Simulation summary

Crystal	Symmetry	Case	experiment	Theory	Remark	Maximum zone-center phonon frequency (no LO-TO splitting) [1/cm]
MgNi2O3	P-3m1, no. 164	-3% biaxial strain in the (0001) plane, other dimensions held	-	rigid-ion Morse (force field)	without LO-TO splitting	771
Pb2SSe	Pmm2	-	-	DFT-LDA	without LO-TO splitting	104
ZnSiN2	R3m	-2.25% uniaxial strain along [11-20]	-	DFT (PBEsol)	without LO-TO splitting	1007
AgZr2	I4/mmm, no. 139	on the lattice of CuZr2	-	DFT-LDA	without LO-TO splitting	239
InN (indium mononitride)	F-43m, no. 216	-	InN (F-43m): highest zone-centre phonon = 457 cm⁻¹ (film, Raman scattering)	r2SCAN meta-GGA	without LO-TO splitting	458
MnFeNi6	P4/mmm, no. 123	-	-	MEAM (force field)	without LO-TO splitting	309
GaB2N2P	P3m1, no. 156	-	-	MACE-MPA-0 (machine-learned potential)	without LO-TO splitting	809
Ga2BAs3	P3m1, no. 156	+2% biaxial strain in the (0001) plane, other dimensions held	-	DFT (PBE)	without LO-TO splitting	595
ThPd2Si2	I4/mmm, no. 139	+2.4% biaxial strain in the (001) plane, other dimensions held	-	DFT (PBEsol)	without LO-TO splitting	384
In3B4As3Sb4	R3m, no. 160	-	-	PET-OMAD-S (machine-learned potential)	without LO-TO splitting	609
PdNi3SiGe3	Pm, no. 6	-	-	PET-OMat-S (machine-learned potential)	without LO-TO splitting	373
ordered Ge0.25Si0.75	P2/m, no. 10	+0.8% biaxial strain in the (001) plane	Ge0.25Si0.75 (diamond-type random alloy, Fd-3m): highest zone-centre phonon = 502 cm⁻¹ (film, 300 K, Raman scattering)	Tersoff (force field)	without LO-TO splitting	522
Sb2OSe2	P4/nmm	-	-	MACE-MPA-0+D3(BJ) (machine-learned potential)	without LO-TO splitting	345
ordered Si0.5Sn0.5	Fm-3m, no. 225	-	-	revPBE	without LO-TO splitting	175
ordered GaP0.5Sb0.5	R-3m, no. 166	-	-	DFT (PBEsol)	without LO-TO splitting	191
hcp elemental tin	P63/mmc, no. 194	at 1.5 GPa	Sn (β-Sn, I41/amd): highest zone-centre phonon = 126.6 cm⁻¹ (Γ5 mode, zero-pressure value of fit to pressure data, Raman spectroscopy)	GFN1-xTB (tight binding)	without LO-TO splitting	240
Th3Al2	P4/mbm, no. 127	+3% biaxial strain in the (001) plane	-	PET-MAD-S 1.6 (machine-learned potential)	without LO-TO splitting	299
ordered Si0.5Ge0.5	Imm2, no. 44	-	Si0.5Ge0.5 (diamond-type random alloy, Fd-3m): highest zone-centre phonon = 490 cm⁻¹ (film, 300 K, Raman scattering)	GFN1-xTB (tight binding)	without LO-TO splitting	429
L12 Ni3Fe	Pm-3m	at 7.5 GPa	-	DFT (PBEsol)	without LO-TO splitting	307
Sc2GaN3	P-3m1, no. 164	-	-	DFT (PBE)	without LO-TO splitting	634
AlPO4 (aluminium orthophosphate)	I-4, no. 82	-2.25% biaxial strain in the (001) plane	-	DFT (PBEsol)	without LO-TO splitting	1083
SnSO4	Pnma	at 3 GPa	-	rVV10	without LO-TO splitting	1139
ordered Sn0.5Ge0.25Si0.25	P21/m, no. 11	-	-	DFT-LDA	without LO-TO splitting	375
ordered Ge0.75Si0.25	R3m, no. 160	-	-	DFT (PBEsol)	without LO-TO splitting	392
ScTiIr4	F-43m, no. 216	-	-	PET-MAD-S 1.6 (machine-learned potential)	without LO-TO splitting	291
MoAg	Cmmm	-2% biaxial strain in the (100) plane	-	DFT (PBE)	without LO-TO splitting	203
Pb3ZrSn2O9	P4/mmm	-	-	MACE-MPA-0 (machine-learned potential)	without LO-TO splitting	703
ordered In0.75Ga0.25Sb	P-43m, no. 215	-	-	r2SCAN+rVV10	without LO-TO splitting	194
TiMoN2	C2/m, no. 12	-	-	DFT (PBEsol)	without LO-TO splitting	642
RuAl (ruthenium monoaluminide)	P-6m2, no. 187	-	-	DFT (PBE)	without LO-TO splitting	379
ordered CoGa0.5Al0.5	P4/mmm, no. 123	+1.6% biaxial strain in the (100) plane, other dimensions held	-	PET-MAD-S 1.6 (machine-learned potential)	without LO-TO splitting	366
NaLiBi2O6	R32, no. 155	-	-	SevenNet-0+D3(BJ) (machine-learned potential)	without LO-TO splitting	617